IrAl2 (Pnma), (210) surface
functional: DFT-r2SCAN
E_vac − EF: 4.64 eV

palmierite-type strontium orthophosphate
functional: r2SCAN+rVV10
ΔEf: -3.23 eV atom⁻¹
measured: formation enthalpy = -985.4 kcal/mol, or -3.287 eV/atom (298 K)

NaGeSb (No. 186)
functional: DFT-r2SCAN
bulk elastic modulus: 31 GPa

Bi3SbO7 (P-1)
functional: derived from a search for surface states (r2SCAN)
fraction of the bulk semilocal band gap retained at the surface: 99 %

BaDy₂Te₄ (No. 62)
functional: DFT-r2SCAN
bulk elastic modulus: 43 GPa

Bi₂MgTe₄ (No. 166)
functional: DFT-HSE06
calculated direct band gap: 0.98 eV

hexagonal cadmium sulphide
functional: r2SCAN+rVV10
calculated direct band gap: 1.61 eV
measured: band gap = 2.5 eV

Sc₅SiSe₅ (No. 12)
functional: DFT-r2SCAN
shear elastic modulus: 50 GPa
Young's modulus: 123 GPa

Hf3Al3C5 (P63/mmc), neutral C vacancy, C-rich
functional: DFT-PBEsol
defect formation energy: 2.00 eV

Cu₂GeSeS₂ (No. 44)
functional: DFT-r2SCAN
ΔEf: -0.38 eV atom⁻¹

Ta2Ni3 (P4/nmm), (001) surface, slab: large
functional: RPBE
energy of hydrogen adsorption with the revised Perdew–Burke–Ernzerhof (RPBE) functional: -0.429 eV

chalcopyrite magnesium silicon phosphide
functional: DFT-r2SCAN
ρ: 2.28 g/cm^3
formation energy ΔEcp relative to the most competing phases: -76 meV/atom
crystal binding energy relative to isolated atoms: 3.82 eV atom⁻¹
measured: density = 2.296 g/cm³ (chalcopyrite, X-ray)

La₂AgAl₃ (No. 166), (0001) surface
functional: the study of adsorption in HSE06+D4 (starting from r2SCAN's structures)
ΔE_ads(OH) at the HSE06-D4 level: -1.76 eV
ΔE_Cl* (HSE06+D4): -2.58 eV
E_ads(Cl) − E_ads(OH) (HSE06+D4): -0.82 eV

Li₂MgPb (No. 225)
functional: r2SCAN+rVV10
V/N: 19.1 Å³/atom
measured: volume = 19.49 Å³/atom (diffraction)

AgSi15C16 (I-43m)
functional: DFT-r2SCAN
bulk elastic modulus: 216 GPa

Rb4AuI3 (Cmmm)
functional: DFT-HSE06
calculated band gap: 3.86 eV

Nd3AlSe6 (Cmc21)
functional: r2SCAN+rVV10
ΔEf: -1.91 eV atom⁻¹

HfCuGa (No. 194)
functional: DFT-r2SCAN
ρ: 10.81 g/cm^3
formation energy ΔEcp relative to the most competing phases: 44 meV/atom
crystal binding energy relative to isolated atoms: 4.79 eV atom⁻¹
density of states at the Fermi level: 0.63 per eV per atom

SrCa₂O₃ (No. 164), Fᵢ
functional: the study of a defect (r2SCAN, against HSE06's band edges)
E_form (mid-gap Fermi level, growth conditions favoring the defect): 2.07 eV
formation energy of the interstitial with the Fermi level at midgap, referenced to the pure element: -1.87 eV

La4AuI5 (C2/m)
functional: r2SCAN+rVV10
ΔEf: -1.42 eV atom⁻¹

pyrite-type palladium diarsenide
functional: DFT-r2SCAN
shear elastic modulus: 64 GPa
Young's modulus: 163 GPa

NaMgSb (No. 129)
functional: DFT-r2SCAN
ΔEf: -0.66 eV atom⁻¹

aluminum arsenite (No. 148)
functional: DD-RSH-CAM with spin-orbit coupling
calculated band gap: 6.81 eV

Ce₅Sn₃ (No. 140), (211) surface
functional: r2SCAN+rVV10
E_vac − EF: 2.71 eV

HfNb₂C₂ (No. 71), (103) surface
functional: DFT-r2SCAN
surface energy: 2.19 J/m²

Ta₂V₃C₄ (No. 12)
functional: DFT-r2SCAN
ΔEf: -0.66 eV atom⁻¹

BaPd₄P₂ (No. 136), (101) surface
functional: DFT-r2SCAN
remark: on (101), S next to Ba, H to Pd
r²SCAN transition state energy for dissociative chemisorption of H₂S: -0.723 eV

skutterudite rhodium triphosphide, nonmagnetic calculation
functional: DFT-r2SCAN
calculated band gap: 0.00 eV

Mg2CdO3 (P-3m1)
functional: derived from a search for surface states (r2SCAN)
fraction of the bulk semilocal band gap retained at the surface: 92 %

TmPt₂Si (No. 62), (101) surface
functional: DFT-r2SCAN
E_vac − EF: 3.28 eV

Mg₃Hg₁₂FeS₁₆ (No. 217), (001) surface
functional: r2SCAN+rVV10
E_vac − EF: 4.05 eV

TbTiP (No. 129)
functional: DFT-r2SCAN
remark: 4f levels left out
calculated band gap: 0.00 eV